Cu3Ge2 (space group Pnma); r2SCAN; pressure coefficient of the highest zone-center phonon frequency 4.33 cm⁻¹ per GPa; Grüneisen parameter γ of the highest Γ-point mode 2.04; pressure-induced shift rate of the highest-frequency Raman peak 4.33 cm⁻¹ per GPa; smallest zone-centre mode Grüneisen parameter γ_i (ω > 50 cm⁻¹) 1.12; B (hydrostatic compression) 116 GPa; highest Γ-point phonon frequency without LO–TO splitting 246 cm-1
AlN (space group F-43m); r2SCAN; pressure coefficient of the highest zone-center phonon frequency 4.51 cm⁻¹ per GPa; Grüneisen parameter γ of the highest Γ-point mode 1.43; pressure-induced shift rate of the highest-frequency Raman peak 4.51 cm⁻¹ per GPa; smallest zone-centre mode Grüneisen parameter γ_i (ω > 50 cm⁻¹) 1.43; B (hydrostatic compression) 210 GPa; highest Γ-point phonon frequency without LO–TO splitting 663 cm-1; vs experiment: AlN (F-43m): highest zone-centre phonon 646 cm⁻¹ (film, infrared spectroscopic ellipsometry)